Simulation summary

crystal & symmetry & case & measured & theory & remark & average volume per atom [Å3/atom] \\
\hline
tetragonal LiCa$_{4}$TaNb$_{2}$O$_{12}$ & I4/mmm, tetragonal & - & - & DFT-r2SCAN & - & 12.5 \\
tetragonal LaNi$_{2}$S$_{4}$ & I4$_{1}$/a, tetragonal & - & - & DFT-r2SCAN & - & 19.4 \\
RhPtAgAl & F-43m & - & - & DFT-r2SCAN & - & 15.1 \\
trigonal BaY$_{2}$Se$_{3}$ & P-3m1, trigonal & ordered P3m1 structure with 17% unlike-atom pairs & - & SevenNet-0 (machine-learned potential) & - & 28.3 \\
rhombohedral Mg$_{3}$Sn$_{2}$S$_{2}$Te$_{3}$ & R3m, rhombohedral & - & - & PET-OMat-S (machine-learned potential) & - & 25.7 \\
tetragonal Ba$_{2}$MgZnN & P4/mmm, tetragonal & - & - & rev-vdW-DF2 & - & 27.1 \\
trigonal Ca$_{2}$MnS$_{3}$ & P-3m1, trigonal & - & - & DFT-r2SCAN & not the ground state & 21.2 \\
Ba4Hf3O10 & I4/mmm & -3% uniaxial strain along [001] & - & DFT-HSE06 & - & 15.0 \\
cubic MgCuNiIn & F-43m, cubic & - & - & DFT-PBEsol & - & 14.8 \\
CsNa2SbSe4 & I-42m & +1.6% uniaxial strain along [100] & - & MACE-MPA-0 (machine-learned potential) & - & 35.7 \\
FeAu2In & Pmmm & - & - & DFT-r2SCAN & - & 17.2 \\
orthorhombic HgZn$_{4}$S$_{3}$Se$_{2}$ & Imm2, orthorhombic & biaxial ε$_{∥}$ = +2.4%, (100) plane & - & DFT-HSE06 & - & 23.0 \\
rhombohedral CSi$_{5}$ & R32, rhombohedral & biaxial ε$_{∥}$ = +0.5%, (0001) plane & - & N12 & - & 15.4 \\
rhombohedral La$_{2}$SnBr$_{2}$ & R-3m, rhombohedral & - & - & optB88-vdW & - & 36.2 \\
monoclinic C$_{4}$H$_{8}$Cl$_{2}$N$_{8}$Zn & P2$_{1}$/c, monoclinic & external pressure of 3 GPa & C4H8Cl2N8Zn (P21/c) at ambient pressure: volume 12.12 Å³/atom (293 K, diffraction) & r2SCAN+rVV10 & - & 9.9 \\
double perovskite La$_{2}$FeCoO$_{6}$ & R-3, rhombohedral & ε_[0001] = -1.5%, uniaxial & - & DFT-r2SCAN & - & 11.4 \\
La3GeN2 & I4/mmm & - & - & DFT-r2SCAN & - & 24.0 \\
orthorhombic YLuPt$_{2}$In$_{4}$ & Amm2, orthorhombic & - & - & DFT-r2SCAN & - & 21.7 \\
trigonal KMnBiCl$_{6}$ & P312, trigonal & - & - & PET-OMat-S (machine-learned potential) & - & 31.8 \\
trigonal CrMo$_{2}$O$_{8}$ & P-3m1, trigonal & - & - & rev-vdW-DF2 & - & 14.6 \\
monoclinic Na$_{4}$GaCl$_{5}$ & C2/m, monoclinic & biaxial ε$_{∥}$ = -2%, (001) plane & - & SevenNet-l3i5 (machine-learned potential) & - & 23.7 \\
cubic Nb$_{4}$GaTe$_{8}$ & F-43m, cubic & - & - & DFT-r2SCAN & - & 27.3 \\
orthorhombic AuPd$_{3}$ & Cmmm, orthorhombic & external pressure of 1.5 GPa & - & EAM (force field) & - & 15.2 \\
ZrNi8 & I4/mmm & - & - & PET-OMat-S (machine-learned potential) & - & 11.8 \\